DFT results

Calculations on substitutional S on the O site in ilmenite-type magnesium metagermanate [R3̄] (16.7% S) with v2-sregTM yield a theoretical largest energy gap near the Fermi level of 3.355 eV and a theoretical occupied-unoccupied gap of 3.355 eV. In experiments on undoped MgGeO3 (Pbca), the optical gap is 5.68 eV (polycrystal, 295 K, diffuse reflectance). Calculations on orthorhombic ordered Si₀.₇₅Ge₀.₂₅O₂ [P2₁2₁2] with r2SCAN yield a mean atomic volume of 14.3 Å³/atom.